Calculated properties

Compound, Symmetry, Case, Theory, Remark, Calculated band gap [eV], experiment
rhombohedral GaInS₂, R3m, -, PBE0@PBE, -, 2.3, -
c-BN, -, -, LDA, -, 4.4, band gap 6.4 eV (cubic)
alpha-Zr, P63/mmc, "(11-20) surface, 8.0 Å film", PBEsol, -, 0.0, "bulk Zr (P63/mmc): band gap 0 eV (a metal, no gap)"
trigonal Ga₂TeSe, P3m1, -, LDA, -, 0.3, "GaTe0.5Se0.5 (alloy, monoclinic, C2/m): band gap 1.8 eV (nanostructure, photoluminescence)"
tetragonal LiOH, P4/nmm, -, HSE06@PBE, -, 6.2, -
KSr2AsI2, P-6m2, "(11-20) surface, 6.7 Å film", HSE06@PBE, -, 0.8, -
orthorhombic CdCa₃N₂I₂, Cmm2, -, HSE06@PBE, -, 1.6, -
SrAg2Sn2, I4/mmm, "(100) surface, 4.6 Å film", LDA, -, 0.0, -
trigonal Hf₃CN₂(101̄0) surface, P3̄m1, 5.5 Å slab, PBE, -, 0.0, -
monoclinic ZnCdCl₄, P2/m, -, PBE0@PBE, -, 5.8, -
orthorhombic NbTaN₂, Cmc2₁, -, HSEsol, -, 0.0, -
romarchite (SnO), -, -, vdW-DF-cx, doubtful: so small a gap may close between the k-points, 0.0, "band gap 0.7 eV (indirect, approximate)"
ThCr2Si2-type Ni₂CeAs₂, -, -, PBEsol, -, 0.0, -
orthorhombic AlGa₂As₃(010) surface, Imm2, 6.0 Å slab, HSE06@PBE, -, 0.9, -
wurtzite CuCl, P63mc, "(11-20) surface, 7.7 Å film", HSE06, -, 3.1, "bulk CuCl (zincblende, F-43m): band gap 3.4 eV"
tetragonal GeSiO₄(110) surface, I4₁md, 6.5 Å slab, HSE06@PBE, -, 4.8, -